DFT results

compound; space group; system; measured; theory; remark; calculated band gap [eV]
spinel zinc gallium oxide; Fd-3m, no. 227; -; -; PBE0; -; 5.0
VS2; R3m; -2.4% uniaxial strain along [1-100]; -; HSE06+D3(BJ); doubtful; 0.3
vacancy-ordered double perovskite cesium hexabromotellurate(IV); -; -; optical gap 1.9 eV (powder, absorption edge); LDA; -; 1.7
B3N2As; P3m1; at 8 GPa; -; TASK; -; 0.0